Computed values

According to r²SCAN+D3(BJ)+SOC, Hf₂TeSeS₈ [P1̄] has a volume of 22.7 Å³ per atom.

According to TPSS, K₂Mg₂PSb [P4mm] has a volume of 29.0 Å³ per atom.

According to PBEsol, magnesium cadmium zinc sulfide (MgCdZn₂S₄) [P4̄2m] (+2% biaxial strain in the (001) plane) has a volume of 21.6 Å³ per atom.

According to SevenNet-0 (machine-learned potential), the Sc-Pd-Ni compound ScPdNi₄ [F4̄3m] (-1.5% uniaxial strain along [110]) has a volume of 12.9 Å³ per atom.

According to r²SCAN+rVV10, K₃F₂Br [Immm] (+3% uniaxial strain along [100]) has a volume of 24.9 Å³ per atom.

At the SCAN+rVV10 level, NiAs-type titanium monosulfide shows a volume of 14.7 Å³ per atom. In the lab, it shows a volume of 15.18 Å³/atom (diffraction).

At the rSCAN level, the Ti-Mg compound TiMg₂ [P6/mmm] shows a volume of 20.0 Å³ per atom.

According to LAK, Bi₃O₄Br [P4/mmm] has a volume of 19.1 Å³ per atom. In experiments on Bi3O4Br (Pnna), the volume is 19.23 Å³/atom (diffraction).